In3Al3PAs5 [P3m1] (+3% biaxial strain in the (0001) plane) was studied in DFT-LDA, where its hole mass (harmonic mean over directions) equals 0.095 m_e and its mean in-plane stress, positive in tension equals 3.904 GPa. Within DFT (PBEsol), NaNO$_2$ [Imm2, #44] (+0.8% strain applied along the [010] axis) is found to have a lowest optical phonon at the zone centre (negative if imaginary) of 126.4 cm⁻¹. TiWO$_5$ [Pm, #6] (external pressure of 2.5 GPa) was studied in DFT (PBEsol), where its volume equals 12 Å³/atom. Measurements on Mg0.5Zn0.5O (alloy) find a band gap of 4.5 eV (film). Within HSE06@PBE, MgZnO$_2$ [Pmn2$_1$, #31] (+1% strain applied along the [010] axis) is found to have a theoretical band gap of 3.4 eV. Experiment gives Si (diamond cubic, Fd-3m) a highest zone-centre phonon of 520 cm⁻¹ (single crystal, micro-Raman). R8 Si [R-3] was studied in DFT (PBE) (remark: without LO-TO splitting), where its top optical phonon equals 470 cm-1. Within r2SCAN meta-GGA, Ti3VO8 [Cm] (-3% biaxial strain in the (001) plane, other dimensions held) is found to have a largest spin moment on one atom of 0.945 μB, an energy relative to the unstrained cell of 33.05 meV/atom and a mean in-plane stress, positive in tension of -15.32 GPa. Within DFT (PBE), Ca$_2$HgSb [Fm$\bar{3}$m, #225] (+2% (111) biaxial strain) is found to have a density of states within about 0.2 eV of the Fermi level of 0.770 states/eV per atom and a mean Fermi velocity of 5.510 10⁵ m/s. Within DFT (PBEsol), W$_7$Nb [P$\bar{4}$m2, #115] (+0.8% strain applied along the [100] axis) is found to have a lattice constant c of 5.029 Å, a density of 17.69 g/cm³, a mean distance to the nearest neighbour of 2.597 Å, a shortest distance from W to its first shell of neighbours of 2.514 Å, a longest distance from W to its first shell of neighbours of 3.116 Å and a mean transverse strain of -0.165 %.